At the HSE06 level, WRh2Al3 [P4/mmm, No. 123] shows a calculated band gap of 0.00 eV. At the PET-MAD-S 1.6 (machine-learned potential) level, KC4N3 [P-1, No. 2] shows a volume of 18.1 Å³ per atom. According to TPSS, Al3NP2 [P3m1, No. 156] has a hole mass (harmonic mean over directions) of 0.373 m_e. At the r²SCAN level, HfSiO4 [I41/a, No. 88] (fixed TiSiO4 cell) shows a mean distance to the nearest neighbour of 1.690 Å and a mean distance from the Hf site to its 8 nearest neighbours of 2.124 Å. According to DD-RSH-CAM, MgNiO2 [Pmmm, No. 47] has a largest spin moment on one atom of 1.813 μB. According to r²SCAN, Be2SSe [I-42d, No. 122] (under 16 GPa) (remark: without LO-TO splitting) has a highest zone-center phonon frequency of 731 cm⁻¹. At the PBEsol level, La2CdCu [P4/mmm, No. 123] shows a bulk modulus of 54 GPa. According to rVV10, SiTeS [Ima2, No. 46] has a hole mass (harmonic mean over directions) of 0.864 m_e and a highest zone-centre vibration of the computed cell of 520.2 cm⁻¹. According to HSE06, Ru3Pd3Ge2Si [Amm2, No. 38] has a density of states within about 0.2 eV of the Fermi level of 0.337 states/eV per atom. At the PBEsol level, TaNb3V4Al4 [Pmm2] (-0.5% biaxial strain in the (001) plane) shows a lowest optical phonon at the zone centre (negative if imaginary) of 84.08 cm⁻¹. According to HSEsol, TiGe2 [I4/mmm, No. 139] (fixed MoGe2 cell) (remark: without LO-TO splitting) has a highest zone-center phonon frequency of 254 cm⁻¹. According to LDA (VWN), BiTeF [P3m1, No. 156] (uniaxially strained by +1.6% along [11-20], zero transverse strain) (remark: doubtful: a control may not isolate what it is meant to, or may not be quite as described) has a calculated band gap of 1.03 eV. According to PBEsol, Ag6Si [C2/m] has a lowest optical phonon at the zone centre (negative if imaginary) of 75.09 cm⁻¹. At the LDA level, Ti2MoNi [Fm-3m] shows a density of states within about 0.2 eV of the Fermi level of 0.537 states/eV per atom and a mean Fermi velocity of 3.539 10⁵ m/s. At the r²SCAN level, B2 PdCu (under 4 GPa) shows a lattice constant a of 2.958 Å, a density of 10.90 g/cm³, a mean distance to the nearest neighbour of 2.562 Å, a shortest distance from Cu to its first shell of neighbours of 2.562 Å, a longest distance from Cu to its first shell of neighbours of 2.562 Å and a change in volume of -2.163 %. As measured, PdCu (CsCl type, Pm-3m) at ambient pressure has a = 2.99 Å. At the HISS level, RhGe2 [I4/mcm, No. 140] (remark: without LO-TO splitting) shows a highest zone-center phonon frequency of 295 cm⁻¹. According to TPSS, Ca2AuPd [Fm-3m, No. 225] has a volume of 22.7 Å³ per atom. At the GLLB-SC level, SnTiF6 [Fm-3m, No. 225] shows a calculated smallest direct gap of 4.143 eV. According to PBEsol, Mg3Cd5S8 [R3m, No. 160] has a calculated band gap of 1.55 eV. According to rVV10, HfTi2S6 [P-31m] has a lowest optical phonon at the zone centre (negative if imaginary) of 44.66 cm⁻¹. At the r²SCAN level, Sc5Ga3N8 [P4mm, No. 99] shows a formation energy of -1.39 eV per atom. According to vdW-DF3-opt2, SnGeC [P3m1] has a formation energy of 1.05 eV per atom. According to PBEsol, Na2HfSO6 [R-3] has a static dielectric constant of 24.8. According to r²SCAN, SrLaAu2P2 [P-3m1] (-3.6% uniaxial strain along [11-20]) has a lowest optical phonon at the zone centre (negative if imaginary) of 63.35 cm⁻¹. At the HISS level, gamma-Mg2GeO4 (uniaxial strain ∥ [001]: -3%) (remark: without LO-TO splitting) shows a highest zone-center phonon frequency of 829 cm⁻¹. As measured, unstrained Mg2GeO4 (Fd-3m) has a highest zone-centre phonon of 777 cm⁻¹ (powder, Raman). At the r2SCAN+D3(BJ) level, 2H-SnS2 [P-3m1] (+0.8% uniaxial strain along [11-20]) shows a mean transverse strain of -0.214 %. According to rev-vdW-DF2, KInSe2 [P-3m1, No. 164] has an elastic constant C13 of 17.41 GPa, an elastic constant C33 of 72.01 GPa, an elastic constant C44 of 20.70 GPa, a Poisson's ratio (Hill average) of 0.265, a longitudinal speed of sound in a polycrystal of 3.738 km/s and a transverse speed of sound in a polycrystal of 2.114 km/s. At the r2SCAN-L level, Al4PAs2Sb [P-4m2, No. 115] shows a mean electron effective mass of 0.32 electron masses. According to HSE06, HfTaRh6 [P4/mmm] has a density of states within about 0.2 eV of the Fermi level of 0.408 states/eV per atom. At the B3PW91 level, Be3HgS2Se2 [Fmm2] shows a volume of 18.3 Å³ per atom. At the PBEsol level, WVC2 [P-6, No. 174] shows a lowest optical phonon at the zone centre (negative if imaginary) of 119.7 cm⁻¹, a resistivity from phonons at 300 K (in the basal plane) of 34.74 μΩ cm, a resistivity from phonons at 300 K (along c) of 89.88 μΩ cm, an electron-phonon coupling constant λ of 0.533 and an electrons' mean free path at 300 K of 4.116 nm. At the HLE16 level, ZrGeO4 [Cmmm, No. 65] shows a mean electronic relative permittivity of 4.470 and a long-wavelength refractive index (mean over directions) of 2.114.